Simulation summary

Task: estimate the hybrid DFT (HSE06) result for a slab model of the (110) surface of EuO (ca. 9 Å thick, outermost europium exchanged for gadolinium) (remark: doubtful: this k-mesh is coarse for a metal).
Answer: work function 3.20 eV

Task: estimate the r2SCAN+D4 result for a (10-10)-oriented surface of LuAl3 (No. 194) (slab thickness = 10.5 Å).
Answer: work function 3.54 eV

Task: estimate the DFT (r2SCAN) result for an ultrathin sheet of KYF2I2 (No. 160) (1L) (remark: doubtful).
Answer: work function 6.66 eV

Q: What does DFT-PBE give for the (11-20) surface of CrMoCN (P3m1) (5.6 Å film) (remark: doubtful)?
A: The work function is 4.21 eV.

Task: estimate the PBE+D3(BJ) result for an ultrathin sheet of MoReSe4 (No. 8) (1L).
Answer: work function 4.33 eV

Task: estimate the DFT-PBEsol result for a (100)-oriented surface of CaNi2P2 (No. 139) (slab thickness = 3.9 Å).
Answer: work function 3.74 eV

Task: estimate the DFT-PBE result for a (111)-oriented surface of Au (slab thickness = 9.4 Å).
Answer: work function 5.02 eV
As measured, it has a work function of 5.31 eV ((111) face).

Task: estimate the DFT-PBE result for an ultrathin sheet of CrRu2O6.
Answer: work function 6.82 eV

Task: estimate the DFT (r2SCAN) result for a (101)-oriented surface of CuO (No. 131) (slab thickness = 10.1 Å).
Answer: work function 5.46 eV
In the lab, CuO (C2/c) shows a work function of 5.34 eV (photoemission).

Q: What does DFT-PBE give for a slab model of the (0001) surface of Ag (ca. 12 Å thick, outermost silver exchanged for copper)?
A: The work function is 4.50 eV.

Q: What does revPBE give for a (100)-oriented surface of TiSi2-type TiGe2 (slab thickness = 6.2 Å)?
A: The work function is 3.89 eV.

Task: estimate the DFT-PBE result for the (010) surface of W3Ge2Si4 (Fmm2) (6.9 Å film).
Answer: work function 4.34 eV

Task: estimate the optB88-vdW result for a sheet of HfTe2 (P-3m1) (2 layers).
Answer: work function 4.97 eV

Q: What does DFT-PBE give for a (100)-oriented surface of T′-phase La2CuO4 (slab thickness = 6.0 Å)?
A: The work function is 4.30 eV.

Task: estimate the RPBE result for the (110) surface of β1-NiZn (P4/mmm) (9.4 Å film).
Answer: work function 4.32 eV

Q: What does DFT-PBE give for a (11-20)-oriented surface of CuAl3 (No. 166) (slab thickness = 7.1 Å)?
A: The work function is 4.14 eV.

Q: What does DFT (LDA) give for a slab model of the (110) surface of MnNi2Si (roughly 8 angstroms thick)?
A: The work function is 4.91 eV.

Q: What does DFT-PBEsol give for the (10-10) surface of Ti4Al2CN (P-3m1) (10.5 Å film)?
A: The work function is 3.25 eV.

Task: estimate the DFT (LDA) result for the (110) surface of Cd (I4/mmm) (13.6 Å film).
Answer: work function 4.23 eV
In experiments on Cd (P63/mmc), the work function is 4 eV (photoelectric).

Task: estimate the DFT-PBEsol result for a (11-20)-oriented surface of TiNbCN (No. 160) (slab thickness = 6.1 Å).
Answer: work function 3.82 eV

Task: estimate the DFT (LDA) result for an ultrathin sheet of ZrSnS2Se2 (No. 10) (1L).
Answer: work function 6.31 eV

Q: What does DFT (LDA) give for a (010)-oriented surface of FeNiB2 (No. 31) (slab thickness = 5.2 Å)?
A: The work function is 4.72 eV.

Q: What does DFT-PBEsol give for a (101)-oriented surface of FeO (No. 131) (slab thickness = 9.9 Å) (remark: not the ground state)?
A: The work function is 5.13 eV.
In experiments on FeO (NaCl type, Fm-3m), the work function is 3.85 eV.

Task: estimate the DFT-PBE result for the (11-20) surface of HfGa (P-6m2) (10.9 Å film).
Answer: work function 3.25 eV